Calculated properties

K2MgFeF6 (C2/m) by DFT-PBE => volume 14 Å³/atom
Mg4GeHfO8 (P3m1) by HSE06@PBE => calculated smallest direct gap 5.240 eV
Sc2HfO5 (Cmc21) by MACE-MPA-0 (machine-learned potential) (remark: without LO-TO splitting) => top optical phonon 708 cm-1
Cd2SSe (P3m1), +1% uniaxial strain along [0001] by hybrid DFT (HSE06) => calculated band gap 1.3 eV
MgZnTi2O6 (C2/c) by hybrid DFT (HSE06) => calculated band gap 5.3 eV
ordered CdTe0.75Se0.25 (P-43m), [001]–[110] shear strain: +3.6% by DFT-PBE => calculated smallest direct gap 0.529 eV
GeSiCSn (Pmm2), at 16 GPa by DFT-PBE => volume 16 Å³/atom
BaSiCS, two-dimensional crystal, fixed PbSiCS cell by hybrid DFT (HSE06) (remark: doubtful) => electron affinity 4.9 eV
ordered CsI0.5Br0.5 (Fm-3m) by DFT-PBE => calculated smallest direct gap 4.322 eV
Ga7PSb6 (R3m) by PW91 (remark: doubtful: it includes the strain energy of another functional's geometry) => energy of formation -0.2 eV/atom
NbSn2 (Fddd), +1% axial strain in the [010] direction by DFT (LDA) => volume 22 Å³/atom; vs expt.: unstrained NbSn2 (Fddd): volume = 22.19 Å³/atom (diffraction)
CuCd4As3 (P-6m2), at p = 1.5 GPa by DFT-PBEsol => density of states within about 0.2 eV of the Fermi level 0.333 states/eV per atom
ordered W0.5Mo0.5N (P-3m1) by SevenNet-l3i5 (machine-learned potential) => volume 10 Å³/atom
NiPd (P4/mmm), P4/mmm order with 22% unlike pairs by DFT (LDA) => net moment 0.4 μB/atom
ordered Si0.75Ge0.25O2 (Pmmm), +1.5% axial strain in the [100] direction by DFT (r2SCAN) => lattice constant a 2.765 Å, lattice constant b 5.960 Å, lattice constant c 5.992 Å, density 4.791 g/cm³, mean distance to the nearest neighbour 1.790 Å, shortest distance from O to its first shell of neighbours 1.760 Å
Ba3Ti2PbO9 (Cmmm) by RPBE => calculated band gap 0.6 eV